C<sub>6</sub>HBr<sub>2</sub>N<sub>3</sub>O<sub>6</sub> (C2, #5), under 1.5 GPa by HSE06+D3(BJ) -> calculated E<sub>g</sub>^dir 3.531 eV
LiPd2Sb (Fm-3m) by MACE-MPA-0 (machine-learned potential) -> atomic volume 16.2 Å³/atom
YB<sub>12</sub> (Fm-3m, #225) by HSE06 -> calculated energy gap 0.00 eV; vs measured: band gap = 0 eV (a metal, no gap)
SiTe2 (P63/mmc) by PET-OMat-S (machine-learned potential) (remark: doubtful: it includes the strain energy of another functional's geometry) -> total energy relative to the octahedrally coordinated 1T polytype 208.3 meV/atom
Ag<sub>2</sub>CdSiSSe<sub>3</sub> (Cm, #8) by WC -> heat of formation -0.34 eV atom⁻¹
Zn<sub>4</sub>S<sub>2</sub>SeTe (P3m1, #156), -2% uniaxial strain parallel to [0001] by r2SCAN -> reciprocal of the direction-averaged inverse hole effective mass 0.336 m₀, E(ε) − E(0) 3.376 meV/atom, uniaxial tensile stress (negative in compression) -2.256 GPa
SrRuFeO<sub>6</sub> (P312, #149) by rev-vdW-DF2 (remark: doubtful: the run may have ended in a false, metastable or unconverged electronic or spin state) -> total magnetic moment per atom 0.00 μ_B/atom
CrBi<sub>4</sub>Te<sub>7</sub> (C2/m, #12), (010) in-plane biaxial strain of +1.6% by r2SCAN -> total magnetic moment per atom 0.33 μ_B/atom
L10 VPt by HSE06 -> bulk modulus K 276 GPa
double perovskite Ba<sub>2</sub>YNbO<sub>6</sub>, -0.5% uniaxial strain parallel to [111] by PBEsol -> lowest optical phonon frequency at Γ (imaginary shown as negative) -104.7 1/cm, ⟨ε<sub>∞</sub>⟩ 4.878, long-wavelength refractive index n<sub>∞</sub> averaged over polarisation directions 2.209, optical birefringence (extraordinary minus ordinary) -0.001
Ta<sub>4</sub>Se<sub>3</sub>S<sub>5</sub> (Cm, #8), Cm-ordered, unlike-pair fraction 58% by rev-vdW-DF2 -> average DOS within approximately ±0.4 eV of the Fermi level 0.460 states/eV per atom
CB4Cl6O (R3m) by HSE06+D3 -> atomic volume 23.0 Å³/atom; vs measured: volume = 22.69 Å³/atom (292 K, diffraction)
CdZnSiO4 (P2/m) by MACE-MPA-0 (machine-learned potential) -> bulk modulus K 178 GPa
Rb<sub>2</sub>AuBr<sub>7</sub> (I4/mmm, #139) by PBEsol -> heat of formation -0.97 eV atom⁻¹
Sb<sub>4</sub>As<sub>2</sub>SeS<sub>2</sub> (P-1, #2), P-1 configuration by HSE06 -> calculated energy gap 0.00 eV
K<sub>3</sub>InF<sub>6</sub> (I4/m, #87) by HSE06 -> average electron effective mass 0.58 m₀
SnGeSi<sub>3</sub> (C2/m, #12) by PBEsol (remark: doubtful: the gap is so narrow that the bands may be inverted) -> average electron effective mass 0.24 m₀
GeSi<sub>7</sub> (I-42m, #121) by r2SCAN -> unit-cell parameter a 5.465 angstrom, c-axis length 10.93 angstrom, mass density 2.739 g/cc, average nearest-neighbor distance ⟨d<sub>NN</sub>⟩ 2.359 angstrom
V<sub>5</sub>RhIn<sub>2</sub> (P-4m2, #115) by r2SCAN -> average DOS within approximately ±0.2 eV of the Fermi level 0.624 states/eV per atom
1:2 ordered perovskite Ba<sub>3</sub>MgTa<sub>2</sub>O<sub>9</sub>, under 9 GPa by AM05 (remark: doubtful) -> reciprocal of the direction-averaged inverse hole effective mass 1.220 m₀
Mn<sub>2</sub>Co<sub>3</sub>NiAu<sub>2</sub>N (Fmm2, #42), (001) in-plane biaxial strain of -1.5% by r2SCAN+rVV10 -> average DOS within approximately ±0.2 eV of the Fermi level 0.548 states/eV per atom, spin polarization near E<sub>F</sub> -24.66 %, maximum local spin moment 3.317 μ_B
La<sub>8</sub>Pt<sub>2</sub>Se<sub>2</sub>TeS<sub>3</sub> (C2/m, #12), (100) in-plane biaxial strain of -0.75% by MVS -> average DOS within approximately ±0.4 eV of the Fermi level 0.618 states/eV per atom
Cs<sub>2</sub>NaMnH<sub>6</sub> (P-3m1, #164), parallel spin alignment by BLYP -> total magnetic moment per atom 0.20 μ_B/atom
CaPtAl<sub>2</sub> (Cmcm, #63) by HSEsol -> atomic volume 19.5 Å³/atom